DFT results

Cs2AgF4 (Cmce)
functional: DFT-PBEsol
volume per atom: 20.7 Å³/atom
observed: Cs2AgF4 (I4/mmm): volume 21.27 Å³/atom (diffraction)

pyrochlore La2Hf2O7 (Fd-3m)
functional: hybrid DFT (HSE06)
calculated minimum direct energy gap: 5.95 eV

hübnerite (MnWO4)
functional: RPBE, under hydrostatic pressure
bulk modulus K: 89 GPa
observed: bulk modulus 131 GPa (single crystal, high-pressure single-crystal diffraction of Macavei and Schulz)

I5 Nb1 (P-1), after r2SCAN+rVV10 structural relaxation
functional: G0W0 from r²SCAN
calculated minimum direct energy gap: 1.64 eV